[DFT-PBEsol] Al: ρ = 2.768 g/cc, ⟨d_NN⟩ = 2.839 Å, length of lattice vector a = 4.015 Å, mean distance between the aluminum site and the 12 closest atoms = 2.839 Å; vs measured: density 2707 kg/m³, or 2.707 g/cm³ (293 K), a = 4.049 Å (cubic, 300 K)
[DFT-PBEsol] tetragonal LaAuSb2 (P4/nmm): ρ = 9.521 g/cc, ⟨d_NN⟩ = 3.010 Å, length of lattice vector a = 4.421 Å, c = 10.34 Å, mean distance between the gold site and the 8 closest atoms = 2.983 Å; vs measured: a = 4.434, c = 10.472 Å (tetragonal ZrCuSi2 type, powder XRD)
[DFT-PBEsol] D022 NbPd3 (I4/mmm): ρ = 11.43 g/cc, ⟨d_NN⟩ = 2.742 Å, length of lattice vector a = 3.878 Å, c = 7.962 Å, mean distance between the palladium site and the 12 closest atoms = 2.767 Å; vs measured: a = 3.895, c = 7.913 Å (diffraction)
[DFT-PBEsol] ZnSe, -2.4% biaxial strain parallel to (001): ρ = 5.484 g/cc, ⟨d_NN⟩ = 2.423 Å, shortest Zn nearest-neighbour distance = 2.423 Å, longest Zn–X distance (X = first-shell neighbor) = 2.423 Å, out-of-plane strain normal to (001) = 2.847 %; vs measured: unstrained ZnSe (stilleite, cubic, F-43m): density 5.263 g/cm³ (298 K, X-ray cell volume)
[DFT-r2SCAN] hexagonal Zr2TiN (P63/mmc): ρ = 6.036 g/cc, ⟨d_NN⟩ = 2.475 Å, length of lattice vector a = 3.203 Å, c = 15.13 Å, mean distance between the titanium site and the 12 closest atoms = 3.139 Å
[DFT-PBEsol] trigonal HfZrCO (P3m1): ρ = 10.20 g/cc, ⟨d_NN⟩ = 2.267 Å, length of lattice vector a = 3.174 Å, c = 5.558 Å, mean distance between the oxygen site and the 6 closest atoms = 2.358 Å
[DFT-PBEsol] orthorhombic Rh2CuAl (Pmm2): ρ = 9.400 g/cc, ⟨d_NN⟩ = 2.569 Å, length of lattice vector a = 2.747 Å, unit cell dimension b = 4.074 Å, c = 4.678 Å, mean distance between the rhodium site and the 12 closest atoms = 2.649 Å
[DFT-PBEsol] zircon-type YAsO4 (I41/amd): ρ = 4.815 g/cc, ⟨d_NN⟩ = 1.805 Å, length of lattice vector a = 7.064 Å, c = 6.298 Å, mean distance between the arsenic site and the 4 closest atoms = 1.709 Å; vs measured: density 4.87 g/cm³ (chernovite), a = 7.044, c = 6.248 Å (zircon)
[DFT-PBEsol] rhombohedral PtAu (R-3m): ρ = 20.42 g/cc, ⟨d_NN⟩ = 2.807 Å, length of lattice vector a = 2.807 Å, c = 14.01 Å, mean distance between the gold site and the 12 closest atoms = 2.825 Å
[DFT-PBEsol] B2 CoGa (Pm-3m): ρ = 9.354 g/cc, ⟨d_NN⟩ = 2.457 Å, length of lattice vector a = 2.837 Å, mean distance between the gallium site and the 8 closest atoms = 2.457 Å; vs measured: a = 2.88 Å (CsCl type)
[DFT-PBEsol] KSnP (P63mc): ρ = 3.623 g/cc, ⟨d_NN⟩ = 2.810 Å, length of lattice vector a = 3.970 Å, c = 12.68 Å, mean distance between the phosphorus site and the 3 closest atoms = 2.623 Å
[DFT-PBEsol] tetragonal In3P2Sb (I-4m2): ρ = 5.175 g/cc, ⟨d_NN⟩ = 2.609 Å, length of lattice vector a = 4.310 Å, c = 18.24 Å, mean distance between the antimony site and the 4 closest atoms = 2.767 Å
[DFT-PBEsol] AuBr (Cmcm): ρ = 10.51 g/cc, ⟨d_NN⟩ = 2.790 Å, length of lattice vector a = 4.055 Å, unit cell dimension b = 11.72 Å, c = 3.684 Å, mean distance between the gold site and the 9 closest atoms = 2.963 Å; vs measured: AuBr (phase not stated): density 7.9 g/cm³
[DFT-PBEsol] Pb (Fm-3m): ρ = 11.47 g/cc, ⟨d_NN⟩ = 3.487 Å, length of lattice vector a = 4.932 Å, mean distance between the lead site and the 12 closest atoms = 3.487 Å; vs measured: density 11.37 g/cm³ (fcc, native lead), a = 4.95 Å (polycrystal, 298 K, X-ray powder diffraction)
[DFT-PBEsol] tetragonal CsLiF2 (P4/mmm): ρ = 3.531 g/cc, ⟨d_NN⟩ = 2.732 Å, average distance between Li and its 6 nearest neighbours = 2.755 Å, average distance between Cs and its 6 nearest neighbours = 2.755 Å
[DFT-PBEsol] Hf2CB (R-3m): ρ = 12.21 g/cc, ⟨d_NN⟩ = 2.326 Å, length of lattice vector a = 3.282 Å, c = 16.62 Å, mean distance between the boron site and the 6 closest atoms = 2.392 Å